Q: What does MACE-MPA-0+D3(BJ) (machine-learned potential) give for GaInTe3 (P21/m, no. 11)?
A: The formation energy per atom is -0.2 eV/atom.

Task: estimate the DFT (PBEsol) result for ordered SrBa0.5Ca0.5MgPAs (Cm, no. 8).
Answer: vL (polycrystal) 4.648 km/s, polycrystalline shear wave velocity 2.696 km/s and Debye temperature from elastic wave velocities 296.1 K

Task: estimate the DFT (PBEsol) result for LaLi2NaP2 (P-3m1, no. 164).
Answer: theoretical minimum direct energy gap 1.070 eV

Task: estimate the HSE06 hybrid DFT result for Mo2CuAl5 (P4/mmm).
Answer: theoretical energy band gap 0.0 eV

Q: What does r2SCAN meta-GGA give for Sr3V2O8 (R-3m) (-3% biaxial strain in the (10-10) plane) (remark: without LO-TO splitting)?
A: The maximum zone-center phonon frequency (no LO-TO splitting) is 936 cm⁻¹.

Task: estimate the Stillinger-Weber (force field) result for ordered Cd0.2Zn0.8Te (Imm2, no. 44).
Answer: Voigt–Reuss–Hill shear modulus 20.50 GPa, VRH Young's modulus 54.22 GPa, Poisson's ratio (Hill) 0.322, vL (polycrystal) 3.699 km/s, polycrystalline shear wave velocity 1.895 km/s and Debye temperature from elastic wave velocities 204.7 K

Q: What does DD-r2SCANH give for pyrochlore cadmium pyroantimonate?
A: The theoretical minimum direct energy gap is 3.356 eV.

Task: estimate the HSE06 hybrid DFT result for HfSc2N (Immm, no. 71).
Answer: volume per atom 18 Å³ per atom

Q: What does PBEsol on HSE06 bands + spin-orbit coupling give for ScInGa2N4 (P2/m) (remark: doubtful)?
A: The electron mobility averaged over all directions at 300 K is 663.5 cm²/Vs, the longitudinal electron mobility (parallel to stress, 300 K) is 774.4 cm²/Vs and the mean electron mobility transverse to the applied stress at 300 K is 608.0 cm²/Vs.

Q: What does HSE06 hybrid DFT give for Al3Li2NiY3 (P-62m, no. 189)?
A: The D(E) averaged from about 0.2 eV below to about 0.2 eV above EF is 0.456 states/eV per atom, the electron spin polarization in an energy window around EF is -37.97 % and the largest local magnetic moment (spin contribution) is 0.169 Bohr magnetons.

Task: estimate the PET-OMAD-S (machine-learned potential) result for RhTiSc (P4/nmm, no. 129).
Answer: Voigt–Reuss–Hill shear modulus 47.20 GPa, VRH Young's modulus 122.9 GPa, c11 178.9 GPa, c12 61.94 GPa, c13 76.10 GPa and c33 144.7 GPa

Task: estimate the r2SCAN+D3(BJ) result for V2S (P4/nmm, no. 129).
Answer: volume per atom 14 Å³ per atom

Task: estimate the AM05 result for Ti3ZnGa3Ge2 (P-62m).
Answer: volume per atom 15 Å³ per atom

Q: What does r2SCAN-L give for Rh5Ti (Cmmm, no. 65) (+2% [001] uniaxial strain)?
A: The D(E) averaged from about 0.2 eV below to about 0.2 eV above EF is 1.129 states/eV per atom, the strain-induced change in total energy is 4.315 meV atom⁻¹ and the σ (uniaxial, tension positive) is 4.689 GPa.

Task: estimate the SCAN result for Ag (Fm-3m) (-0.8% uniaxial strain along [111]).
Answer: volume per atom 17 Å³ per atom
Measurements on unstrained Ag (Fm-3m) find a volume of 16.87 Å³/atom (diffraction).

Task: estimate the HSE06 hybrid DFT result for AlCdRhIr (F-43m, no. 216).
Answer: volume per atom 15 Å³ per atom

Task: estimate the PET-OMat-S (machine-learned potential) result for Mn3Al2Nb (P4/mmm, no. 123).
Answer: formation energy per atom -0.2 eV/atom

Q: What does r2SCAN meta-GGA give for SnSc2SiO7 (Cm, no. 8)?
A: The Si-site bond length averaged over the 4 nearest neighbours is 1.640 angstrom.

Q: What does r2SCAN+D3(BJ) give for Te2Se (R3m, no. 160)?
A: The frequency of the lowest Γ-point optical mode (negative values denote imaginary frequencies) is 79.37 cm⁻¹.

Task: estimate the HSE06+D3(BJ) result for Zr2TiSSe5 (Cm) (at 0.5 GPa).
Answer: volume per atom 22 Å³ per atom

Task: estimate the DFT (PBEsol) result for ScIn2GaO6 (P-6m2).
Answer: total (electronic + ionic) dielectric constant 15

Q: What does MACE-MPA-0 (machine-learned potential) give for BiInCd2O6 (R3, no. 146)?
A: The frequency of the lowest Γ-point optical mode (negative values denote imaginary frequencies) is 90.23 cm⁻¹.

Task: estimate the DFT-LDA result for SnY3As4 (Pm-3m, no. 221).
Answer: formation energy per atom -1.2 eV/atom

Task: estimate the PET-MAD-S 1.6 (machine-learned potential) result for ordered Mg0.5Zn0.5S0.5Se0.5 (P63mc, no. 186).
Answer: volume per atom 23 Å³ per atom

Task: estimate the r2SCAN meta-GGA result for strontium phosphide (Sr3P2) (C2/m, no. 12).
Answer: formation energy per atom -1.3 eV/atom
When Sr3P2 (phase not stated) is measured, the formation enthalpy is -152 kcal/mol, or -1.32 eV/atom (298 K).

Task: estimate the AM05 result for Pt3FeB2 (Fmm2, no. 42) (same cell size and shape as FeNi3B2).
Answer: net magnetization 0.1 μ_B/atom

Task: estimate the PET-OMat-S (machine-learned potential) result for Ta2Hf2CN2 (Imm2, no. 44).
Answer: bulk modulus B0 243 GPa

Q: What does BEEF-vdW give for ordered AlSe0.5S0.5 (P3m1, no. 156)?
A: The volume per atom is 25 Å³ per atom.

Task: estimate the r2SCAN+SOC result for CuAgLaSr (F-43m, no. 216).
Answer: D(E) averaged from about 0.2 eV below to about 0.2 eV above EF 0.755 states/eV per atom and ⟨vF⟩ 4.243 10⁵ m/s

Q: What does rev-vdW-DF2 give for TiSnGe2Te2 (P4mm, no. 99) (-1.2% [001] uniaxial strain)?
A: The D(E) averaged from about 0.2 eV below to about 0.2 eV above EF is 0.469 states/eV per atom, the strain-induced change in total energy is 0.828 meV atom⁻¹ and the σ (uniaxial, tension positive) is -1.000 GPa.

Task: estimate the vdW-DF3-opt2 result for 1T-titanium diselenide (+1.2% [11-20] uniaxial strain).
Answer: D(E) averaged from about 0.2 eV below to about 0.2 eV above EF 0.312 states/eV per atom, ⟨vF⟩ 3.508 10⁵ m/s, strain-induced change in total energy 0.991 meV atom⁻¹ and σ (uniaxial, tension positive) 1.289 GPa

Task: estimate the SevenNet-l3i5 (machine-learned potential) result for Ni2Ru3CoSc6 (I4mm, no. 107).
Answer: volume per atom 16 Å³ per atom